Computed values

At the r²SCAN+D3(BJ) level, trigonal ordered MoS0.5Se1.5 (P3m1, No. 156) (+1% (0001) biaxial strain) shows a V/N of 20 Å³ per atom.
According to r²SCAN+D3(BJ), rhombohedral As6Ga7P (R3, No. 146) has a formation energy per atom of -0.5 eV atom⁻¹.
At the SevenNet-l3i5 (machine-learned potential) level, tetragonal MgPbSSe (P4/mmm, No. 123) shows a formation energy per atom of -0.8 eV atom⁻¹.
At the rev-vdW-DF2 level, VPt2S3Se3 (P3m1) shows a V/N of 20 Å³ per atom.
According to PBEsol, rock-salt InN (Fm-3m) has a density ρ of 8.492 g/cm³, a ⟨dNN⟩ of 2.327 angstrom, a length of lattice vector a of 4.653 angstrom and a N-site bond length averaged over the 6 nearest neighbours of 2.327 angstrom. Experimentally, InN (P63mc) has a density of 6.89 g/cm³ (298 K, Archimedean displacement).
At the optB88-vdW level, monoclinic CoCuNi2 (P2/m, No. 10) shows a total magnetic moment per atom of 0.6 μ_B/atom.
At the PBE level, an isolated sheet of S5SeW3 (+1.5% uniaxial strain along the shortest lattice vector) (remark: doubtful) shows a CBM depth below vacuum of 3.8 eV.
According to r2SCAN, cubic In3Y (Pm-3m, No. 221) (with the lattice vectors of YTl3) has a Poisson's ratio (Hill) of 0.297, a polycrystalline longitudinal sound velocity of 3.188 km/s, a shear sound speed (polycrystalline) of 1.714 km/s and a θD^el of 191.1 K.
At the PBE level, rhombohedral BiHgPRu (R3m, No. 160) shows a formation energy per atom of 0.1 eV atom⁻¹.
At the rev-vdW-DF2 level, TiCrB (P-62m) (on the lattice of TiCrP) shows a DOS near EF (about ±0.2 eV) of 0.834 states/eV per atom, a near-EF spin polarization of 27.74 % and a largest atomic spin magnetic moment of 1.295 μB.
According to PBE, tetragonal ordered SrHf0.5Ti0.5O3 (I4/m, No. 87) (-1.5% (001) biaxial strain) (remark: doubtful) has an effective mass of electrons of 0.83 m_0.
At the PBE level, tetragonal BaO6PbSn2 (I-42m, No. 121) (+1.5% (001) biaxial strain) shows an out-of-plane strain normal to (001) of -1.120 %.
At the revPBE level, Chevrel phase CaMo6S8 (uniaxial strain ε = +1.6% along [0001]) (remark: doubtful) shows a DOS near EF (about ±0.4 eV) of 0.455 states/eV per atom.
At the PBE level, tetragonal AlHf2O8V (I-4, No. 82) (+3.6% biaxial strain parallel to (001), zero out-of-plane strain) shows a calculated VBM–CBM gap of 1.6 eV.
At the HSE06@PBE level, orthorhombic ordered Mg0.4Zn0.6O (Imm2, No. 44) (-0.5% (001) biaxial strain) shows a calculated VBM–CBM gap of 3.2 eV. When Mg0.4Zn0.6O (alloy, wurtzite, P63mc) is measured, the optical gap is 4.35 eV (film, 298 K, direct-gap plot, excitonic edge, barrier layer, optical transmittance).
According to LDA, orthorhombic AlAs2In2Sb (Imm2, No. 44) (uniaxial strain ε = -1% along [001]) has a V/N of 28 Å³ per atom.
At the PBEsol+D3 level, an isolated sheet of BrPZn2 (+0.75% uniaxial strain along the shortest lattice vector) shows an E_strained − E_unstrained of 0.328 meV per atom and a σ2D (uniaxial, tensile positive) of 0.409 N/m.
At the SevenNet-l3i5 (machine-learned potential) level, CuSbSe2 (R3m) (remark: without LO-TO splitting) shows a top zone-centre optical mode of 181 1/cm. As measured, CuSbSe2 (Pnma) has a highest zone-centre phonon of 223.1 cm⁻¹ (film, far-infrared FTIR).
At the SevenNet-l3i5 (machine-learned potential) level, InAlPSb (Pmm2) (remark: without LO-TO splitting) shows a top zone-centre optical mode of 365 1/cm.
At the MACE-MPA-0 (machine-learned potential) level, tetragonal Al4AuMn (I422, No. 97) (uniaxial strain ε = +0.75% along [001]) shows an E_strained − E_unstrained of 0.414 meV per atom and a uniaxial tensile stress (negative in compression) of 1.084 GPa.
According to PBEsol, YCu2GaO4 (P-3m1) has a softest optical mode frequency at q = 0 (negative if unstable) of 45.04 1/cm.
According to GW (G0W0 from PBEsol), tausonite (strontium titanium trioxide) (uniaxial strain ε = +2.4% along [111]) has a calculated smallest direct gap of 3.581 eV. When unstrained SrTiO3 (cubic perovskite, Pm-3m) is measured, the smallest direct gap is 3.77 eV (single crystal, 300 K, spectroscopic ellipsometry).
At the HSE06 level, trigonal Al3O6Sc (P-3m1, No. 164) shows a calculated smallest direct gap of 5.846 eV.
According to PBEsol+D3(BJ), GaAlO3 (Cm) (-0.75% biaxial strain in the (001) plane) has a calculated VBM–CBM gap of 3.1 eV. Experiment gives GaAlO3 (alloy, R-3c) a band gap of 6.45 eV (film, XPS energy-loss onset).
At the PET-OMat-S (machine-learned potential) level, orthorhombic GeIr (Pnma, No. 62) shows a V/N of 16 Å³ per atom. As measured, it has a volume of 15.37 Å³/atom (diffraction).
According to r2SCAN, CsCl-type AuY has a V/N of 23 Å³ per atom. When AuY (Pm-3m) is measured, the volume is 22.54 Å³/atom (diffraction).
At the PBE level, orthorhombic ordered TiSi0.5Ge0.5 (Pmmm, No. 47) shows a distance from Ge to its farthest first-shell neighbor of 2.926 angstrom.
According to PBE, rhombohedral ordered Sn0.5Ge0.5Se0.5Te0.5 (R3m, No. 160) (+1% (11-20) biaxial strain) has a calculated smallest direct gap of 0.393 eV.
According to RPBE, hexagonal Co6Ge3HfSi3 (P-6m2, No. 187) has a DOS near EF (about ±0.4 eV) of 0.674 states/eV per atom.
At the PBE level, monoclinic BiGe2Sb3Te8 (Cm, No. 8) (at a pressure of 4.5 GPa) shows a V/N of 28 Å³ per atom.
According to PET-OMat-S (machine-learned potential), hexagonal magnesium selenide (P63mc, No. 186) (under +1.2% shear between [11-20] and [1-100]) has an E_strained − E_unstrained of 0.198 meV per atom and a shear stress τ of 0.193 GPa.
According to PBE, monoclinic BaBr2F2Mg (Cm, No. 8) has a calculated smallest direct gap of 4.207 eV.